DFT results

* CsAl(CO3)2 (space group C2, no. 5): DFT (PBE) D_calc 2.65 g/cc, decomposition energy (negative if stable) -33 meV per atom, cohesive energy 5.77 eV/atom
* FeAsO4 (space group F-43m): r2SCAN+U maximum on-site magnetic moment 3.83 μ_B, saturation magnetic polarisation Js 0.00 T, energy gain of the FM state over the most stable alternative spin configuration -33 meV per magnetic atom [experimental value: FeAsO4 (P21/c): ordered moment = 4.01 μB (for Fe, 4.2 K, time-of-flight neutron powder diffraction)]
* samarium cobalt oxide (space group Pnma, no. 62): DFT (PBE) (remark: 4f moments left out) net spin moment 0.00 μB per atom
* Na3Tl2OsO6 (space group C2/m, no. 12): r2SCAN meta-GGA maximum on-site magnetic moment 0.50 μ_B, saturation magnetic polarisation Js 0.07 T, absolute spin polarisation at the Fermi level 100 %, energy gain of the FM state over the most stable alternative spin configuration 17 meV per magnetic atom
* Hg4O2BrF (space group C2, no. 5): HSE06 hybrid DFT calculated Eg (direct) 2.81 eV
* Sr3Ag13In2 (space group Cmmm, no. 65): r2SCAN meta-GGA E_form -0.20 eV/atom
* LuVO4 (space group Cmcm): r2SCAN+U E_form -3.10 eV/atom
* LaCuI (space group P-3m1, no. 164): DFT (PBE) average volume per atom 33.7 Å3/atom
* Si2HBr (space group P3m1, no. 156): optB86b-vdW net spin moment 0.00 μB per atom
* MgScO(BO3) (space group C2/m): DFT (PBE) E_form -2.91 eV/atom
* RbSc2F7 (space group Cmmm, no. 65): HSE06 hybrid DFT calculated Eg (direct) 8.32 eV
* V2ReIr (space group Fm-3m): r2SCAN meta-GGA modulus of rigidity (G) 120 GPa, E 314 GPa
* Be2(PO4)F (space group P21): HSE06 hybrid DFT calculated Eg 8.43 eV
* LiCoSO3F3 (space group P-1, no. 2): r2SCAN+U D_calc 2.97 g/cc, decomposition energy (negative if stable) 24 meV per atom
* Li9Pd2O4F5 (space group Immm): HSE06 hybrid DFT calculated Eg 3.77 eV
* potassium chromite (space group R3m, no. 160): DFT (PBE) E_form -1.74 eV/atom